Simulation summary

SiSe$_{2}$ (silicon diselenide) (I$\bar{4}$2d, no. 122); r2SCAN; cell volume per atom: 26.4 Å³ per atom [observed: SiSe2 (Ibam): volume 28.25 Å³/atom (diffraction)]
Ca$_{2}$Ru$_{2}$BC (P4mm, no. 99); PBEsol; cell volume per atom: 19.3 Å³ per atom
TiV$_{2}$Ru (F$\bar{4}$3m, no. 216); r2SCAN; cell volume per atom: 13.8 Å³ per atom
LaYAg$_{2}$O$_{2}$ (Imma, no. 74); r2SCAN; cell volume per atom: 19.8 Å³ per atom
NiS6F2 (C2/m); rVV10 (remark: not the ground state); cell volume per atom: 17.8 Å³ per atom
Cd$_{2}$SnBr$_{6}$ (C2/m, no. 12); PET-MAD-S 1.6+D3(BJ) (machine-learned potential); cell volume per atom: 30.6 Å³ per atom
In$_{2}$GaS$_{4}$ (P2$_{1}$/m, no. 11); BEEF-vdW; cell volume per atom: 23.0 Å³ per atom
B2 VRu (Pm-3m); r2SCAN (remark: doubtful: a missing or small moment may come from starting with too little spin, or none); cell volume per atom: 13.3 Å³ per atom [observed: volume 13.50 Å³/atom (diffraction)]